First-principles data

| formula | symmetry | functional | mean atomic volume [Å³/atom] | expt. |
|---|---|---|---|---|
| CaMnTe2 | P-4m2, no. 115 | DFT-r2SCAN | 37.4 | - |
| TcAlSi | I4mm, no. 107 | DFT-r2SCAN | 13.3 | - |
| CdInPS | R3m, no. 160 | DFT-r2SCAN | 25.6 | - |
| Sr4As2O | I4/mmm | DFT-PBEsol | 26.7 | - |
| RhCuGa2 | Fm-3m, no. 225 | DFT-r2SCAN | 13.4 | - |
| Li2PbMgO4 | Pmn21, no. 31 | DFT-r2SCAN | 12.3 | - |
| CaBe2Ge2-type GdIr2Si2 | - | r²SCAN+rVV10 | 16.6 | - |
| Cs4P2Se9 | C2/c | DFT-r2SCAN | 36.5 | - |
| Ga2Hf5N3 | R-3m | DFT-r2SCAN | 14.6 | - |
| NdSb3Te6 | R-3m, no. 166 | HSE06+D3 | 31.7 | - |
| SrV3O8 | C2/m, no. 12 | r²SCAN+U | 14.1 | - |
| MoCr7 | R-3m, no. 166 | DFT-r2SCAN | 13.3 | - |
| CuGeAsTe | R3m, no. 160 | DFT-r2SCAN | 24.6 | - |
| ullmannite-type PdSbSe | - | DFT-r2SCAN | 21.7 | volume = 21.08 Å³/atom (diffraction) |
| MgBe2Se3 | Cc, no. 9 | r²SCAN+rVV10 | 19.8 | - |
| Ga2VO4 | P4122, no. 91 | r²SCAN+U | 10.4 | - |